DFT results

[PET-MAD-S 1.6 (machine-learned potential)] Zr3W3Sb2 (zirconium tungsten antimonide) in R32: formation energy = -0.03 eV per atom
[DFT (PBE)] IrMoO5 (iridium molybdenum oxide) in Amm2, under biaxial strain of -0.8% in the (001) plane: density of states within about 0.2 eV of the Fermi level = 0.274 states/eV per atom, energy relative to the unstrained cell = 2.812 meV/atom, mean in-plane stress, positive in tension = -4.367 GPa
[DFT (PBE)] YTaO4 (yttrium tantalum oxide) in P2_1, under biaxial strain of -1% in the (010) plane: volume = 12.0 Å³ per atom; vs lab value: unstrained YTaO4 (P2/c): volume = 12.25 Å³/atom (diffraction)
[DFT (PBE)] SrSnSe3 (strontium tin selenide) in Pnma: volume = 28.4 Å³ per atom
[GW (G0W0 from PBE)] wurtzite CdS in P63mc: calculated band gap = 2.25 eV; vs lab value: band gap = 2.42 eV (bulk)
[DFT-LDA] intermetallic NiAgCu4 in Pm (remark: doubtful: it includes the strain energy of another functional's geometry): formation energy = 0.08 eV per atom
[revPBE] VZrSe4 (vanadium zirconium selenide), free-standing 2D crystal: density of states within about 0.2 eV of the Fermi level = 0.554 states/eV per atom, spin polarisation near the Fermi level = 82.65 %, largest spin moment on one atom = 1.504 μB
[DFT (PBE)] Ba3ZnP2S in P4/mmm, at a pressure of 0.5 GPa (remark: without LO-TO splitting): highest zone-center phonon = 408 cm⁻¹
[DFT-LDA] Al2AsP in R3m: density = 3.118 g/cm³, mean distance to the nearest neighbour = 2.380 Å
[DFT (PBEsol)] BaCaAsI in Pmm2 (remark: without LO-TO splitting): highest zone-center phonon = 233 cm⁻¹
[DFT (PBEsol)] In2TeS in R-3m: formation energy = -0.34 eV per atom
[PET-OMat-S (machine-learned potential)] PbSnSTe in R3m, +2.4% biaxial strain in the (0001) plane, other dimensions held: energy relative to the unstrained cell = 9.111 meV/atom, mean in-plane stress, positive in tension = 1.915 GPa
[DFT (PBE)] Ti2VS4Se2, sheet: magnetic moment = 0.13 μB per atom
[WC] GeHf3O8 in C2, +3.38% shear strain between [001] and [010] (remark: doubtful: it includes the strain energy of another functional's geometry): energy relative to the unstrained cell = 1.838 meV/atom
[PW91] TaTiN2 (tantalum titanium nitride) in Imm2: volume = 10.4 Å³ per atom
[rSCAN] SnGeO4 in Pmmm: electron effective mass = 0.19 electron masses
[DFT (PBE)] Li8CoO6 in P63cm, +1% uniaxial strain along [0001]: lattice constant a = 5.475 Å, lattice constant c = 11.01 Å, density = 2.446 g/cm³, mean distance to the nearest neighbour = 1.903 Å, shortest distance from O to its first shell of neighbours = 1.747 Å, longest distance from O to its first shell of neighbours = 2.152 Å
[DFT (PBE)] BaSrZrTiO6 in Pmmm, uniaxial [010] strain of -1.6% (remark: doubtful): hole mass (harmonic mean over directions) = 1.312 m_e
[RPBE] intermetallic WMo in P4/mmm: formation energy = 0.00 eV per atom
[DFT (PBE)] Ba2ZrTiSe6 in Pmm2, at 1.5 GPa: lattice constant a = 5.140 Å, lattice constant b = 10.17 Å, lattice constant c = 5.210 Å, density = 5.413 g/cm³, mean distance to the nearest neighbour = 2.712 Å, shortest distance from Zr to its first shell of neighbours = 2.538 Å
[MACE-MPA-0 (machine-learned potential)] Li2TaNbSe6 in R3: lowest optical phonon at the zone centre (negative if imaginary) = 31.13 cm⁻¹
[PBE+D3(BJ)] Tl2Al2SSe3 in P3m1: hole mass (harmonic mean over directions) = 0.219 m_e
[SCAN] Ti2Ta3Nb3C4 (titanium tantalum niobium carbide) in P3m1, uniaxial [0001] strain of -1%: density of states within about 0.4 eV of the Fermi level = 0.515 states/eV per atom
[DFT-LDA] tetragonal BaTiO3 in P4mm: volume = 12.4 Å³ per atom; vs lab value: volume = 12.86 Å³/atom (diffraction)
[DFT (PBE)] YAl3N4 (yttrium aluminum nitride) in Pm-3m: volume = 10.6 Å³ per atom
[DFT-LDA] intermetallic Ag3Cu3In2 in Pm: density of states within about 0.2 eV of the Fermi level = 0.303 states/eV per atom
[MS2] YB6 (yttrium boride) in Pm-3m: density of states within about 0.2 eV of the Fermi level = 0.118 states/eV per atom
[PBE+U] Rb2AgNiF6 in Fm-3m: lattice constant a = 8.563 Å
[HSE06@PBE] ZrNF in F-43m, -1% uniaxial strain along [001]: calculated band gap = 4.86 eV
[SevenNet-l3i5 (machine-learned potential)] CrWN2 (chromium tungsten nitride) in P-3m1, uniaxial [0001] strain of +1%: volume = 9.2 Å³ per atom
[DFT (PBEsol)] RbCsCuBr4 in I-4m2: volume = 37.5 Å³ per atom
[DFT (PBE)] Ga5AlP6 (gallium aluminum phosphide) in P3m1, uniaxial [1-100] strain of -1%: volume = 20.7 Å³ per atom